| Compound | Space group | Case | Functional | Remark | Highest zone-center phonon [cm-1] | expt. |
|---|---|---|---|---|---|---|
| Ca2O6SrW | C2/m | - | Hartree-Fock | without LO-TO splitting | 899 | - |
| 10H-SZn | P63mc | +1.5% biaxial strain in the (11-20) plane, other dimensions held | GGA-PBEsol | without LO-TO splitting | 327 | unstrained SZn (F-43m): highest zone-centre phonon 277 cm⁻¹ (Raman scattering at room temperature) |
| AgCuSn2 | P4/mmm | - | GGA-PBEsol | without LO-TO splitting | 122 | - |
| CaMoN2 | P63/mmc | - | SevenNet-0 (machine-learned potential) | without LO-TO splitting | 788 | - |
| Ca2CuPd3 | R-3m | - | MACE-MPA-0 (machine-learned potential) | without LO-TO splitting | 224 | - |
| CuF6Sn | P-1 | -4.5% uniaxial strain along [010], other dimensions held | HSE | without LO-TO splitting | 635 | - |
| Ga5AlPSb5 | P3m1 | - | PET-OMat-S (machine-learned potential) | without LO-TO splitting | 322 | - |
| Ba2FeLuO6 | Fm-3m | - | SevenNet-0 (machine-learned potential) | not the ground state; without LO-TO splitting | 525 | - |
| CuO | P3m1 | - | PET-MAD-S 1.6 (machine-learned potential) | without LO-TO splitting | 449 | CuO (monoclinic (tenorite), C2/c): highest zone-centre phonon 625 cm⁻¹ (powder, 300 K, Raman spectroscopy) |
| AsBrCd2 | I-42d | - | GGA-PBEsol | without LO-TO splitting | 245 | - |
| Ti2Nb3 | R-3m | - | GGA-PBEsol | without LO-TO splitting | 220 | - |
| CaO3Sn | R-3 | -1% biaxial strain in the (0001) plane | GGA-PBEsol | without LO-TO splitting | 611 | - |
| ordered MgSe0.4Te0.6 | I-4m2 | -1.6% uniaxial strain along [001] | r²SCAN | without LO-TO splitting | 300 | - |
| Al2TaC3 | P-3m1 | -2% biaxial strain in the (10-10) plane | r²SCAN | without LO-TO splitting | 706 | - |
| Zr3Mo | Immm | - | PET-MAD-S 1.6 (machine-learned potential) | without LO-TO splitting | 184 | - |
| SnMo2S5Se | Cm | - | rVV10 | without LO-TO splitting | 422 | - |
| LuBS3 | C2/m | on the lattice of LaBS3 | r²SCAN | without LO-TO splitting | 670 | - |
| Co6Sc3TiZr2 | Cmmm | -2.4% biaxial strain in the (001) plane | GGA-PBEsol | without LO-TO splitting | 287 | - |
| F6SnZn | R-3 | -1.5% biaxial strain in the (0001) plane | GGA-PBEsol | without LO-TO splitting | 594 | - |
| VNbO5 | P4/nmm | - | r2SCAN+D3(BJ) | without LO-TO splitting | 976 | - |
| CuIrMgZr | F-43m | - | r²SCAN | without LO-TO splitting | 289 | - |
| Ca4PBiO | I4mm | - | GGA-PBEsol | without LO-TO splitting | 382 | - |
| Ag2CdHfS2Te2 | Fmm2 | - | GGA-PBEsol | without LO-TO splitting | 339 | - |
| AsAu4Bi3Ca4 | Imm2 | - | r²SCAN | without LO-TO splitting | 205 | - |
| ordered Mg2Si0.5Ge0.5O4 | P3m1 | - | r2SCAN+D3(BJ)-ATM | without LO-TO splitting | 959 | - |
| CdSe2Sn2Te | P3m1 | +3% biaxial strain in the (0001) plane, other dimensions held | GGA-PBEsol | without LO-TO splitting | 135 | - |
| Al7P4Sb3 | R3m | - | GGA-PBEsol | without LO-TO splitting | 446 | - |
| ordered In0.75Ga0.25As | Pmm2 | - | r²SCAN | without LO-TO splitting | 245 | - |
| PbGeTe4 | I422 | +1% biaxial strain in the (001) plane | r²SCAN | without LO-TO splitting | 175 | - |
| MoTa2W2 | I4mm | +3% uniaxial strain along [100] | GGA-PBEsol | without LO-TO splitting | 244 | - |
| Hf2PtV3 | R-3m | -1.5% uniaxial strain along [0001] | PET-OMAD-S (machine-learned potential) | without LO-TO splitting | 329 | - |
| Ba4SeTe3 | Cmmm | - | PET-MAD-S 1.6 (machine-learned potential) | without LO-TO splitting | 117 | - |